DFT results

We ran PBEsol on Ca/Ti co-doped rocksalt GaN with 25% Ca and 25% Ti on the cation sites (fully relaxed, single Ga₂₄Ca₁₂Ti₁₂N₄₈ SQS) (remark: not checked against measurements) and found that its lattice constant a is 4.445 Å.
We ran LDA on the 4-formula-unit SrTiO₃ perovskite supercell with 1 Zr substituted for Ti (pseudomorphic (001) film on SrVO₃, P4 phase, pseudocubic frame with a ≤ b) (remark: not checked against measurements; for one orientation of the dopants) and found that its lattice constant a is 3.776 Å, its lattice constant b is 3.776 Å, its lattice constant c is 4.053 Å, its volume per formula unit is 57.80 Å³ and its mean bond angle at the anions that join octahedra is 164.6 degrees.
When a random zinc-blende In0.25Al0.75P alloy is calculated with r²SCAN, the lattice constant a is 5.580 Å, the mean Al-P bond length is 2.381 Å and the mean In-P bond length is 2.532 Å.
We ran HSE06 on polar orthorhombic (Pca21) Hf0.5Zr0.5O2 with La on 12.5% of the cation sites, Si on 6.25% of the cation sites and compensating vacancies on 3.12% of the O sites (stress-free, one quasi-random Hf13Zr13La4Si2O62 cell) (remark: not checked against measurements; the polar phase is strongly distorted) and found that its lattice constant a is 5.357 Å, its lattice constant b is 5.122 Å and its lattice constant c is 5.140 Å.
We ran r²SCAN on Mg-doped polar orthorhombic HfO₂ (Pca2₁) with Mg on 3.12% of cation sites and charge-compensating vacancies on 1.56% of O sites (fully relaxed, single Hf₃₁MgO₆₃ SQS) (remark: not checked against measurements) and found that its lattice constant a is 5.239 Å, its lattice constant b is 5.028 Å and its lattice constant c is 5.070 Å.
We ran PBEsol on oxygen-deficient, lanthanum-doped ZrO₂ in the polar Pca21 structure (compensating vacancies on 1.56% of O sites, dopants on 6.25% of cation sites and filling adjacent cation layers one by one along the c axis) (σ = 0, Zr₃₀La₂O₆₃ supercell) (remark: not checked against measurements) and found that its lattice constant a is 5.268 Å, its lattice constant b is 5.092 Å and its lattice constant c is 5.112 Å.
When Mg-substituted ZnO in the layered hexagonal phase, kept flat, with Mg at 16.7% cation-site occupancy (0% biaxial strain relative to the wurtzite phase's (0001) plane, one Zn₄₀Mg₈O₄₈ SQS cell) is calculated with r²SCAN (remark: not checked against measurements), the lattice constant a is 3.241 Å and the lattice constant c is 4.814 Å.
When Gd-substituted AlN in the layered hexagonal phase, kept flat, with Gd at 33.3% cation-site occupancy (fully relaxed, single Al₃₂Gd₁₆N₄₈ SQS) is calculated with LDA (remark: not checked against measurements), the lattice constant a is 3.514 Å and the lattice constant c is 4.555 Å.
When rutile-type TiO₂ with 2 substitutional Al on the Ti sublattice and 1 vacancy on the O sublattice per 8-formula-unit cell ((001) epilayer, -2% biaxial strain, most stable atomic arrangement identified, sp. gr. Cm, ideal rutile crystal axes chosen so that a ≤ b) is calculated with r2SCAN+rVV10 (remark: not checked against measurements), the lattice constant a is 4.444 Å, the lattice constant b is 4.444 Å, the lattice constant c is 2.996 Å, the volume per formula unit is 29.56 Å³ and the largest deviation of a cell angle from 90° is 1.7 degrees.
We ran PBEsol on cubic rocksalt (B1) Zn₀.₆₇Mg₀.₃₃O doped with gallium on 12.5% of the cation sites, charge-balanced by vacancies on 6.25% of the cation sites (fully relaxed, single Zn₂₃Mg₁₆Ga₆O₄₈ SQS) (remark: not checked against measurements) and found that its lattice constant a is 4.233 Å.
We ran PBEsol on D022 TaNi₃ (space group #139) and found that its lattice constant a is 3.589 Å and its lattice constant c is 7.392 Å. Experiment gives it a = 3.627, c = 7.455 Å (diffraction).
We ran r2SCAN+rVV10 on the perovskite polymorph of NdScO₃ (relaxed to zero stress, Pnma symmetry, referred to the pseudocubic cell with a ≤ b ≤ c) and found that its lattice constant a is 3.996 Å, its lattice constant b is 4.013 Å, its lattice constant c is 4.013 Å and its volume per formula unit is 64.31 Å³.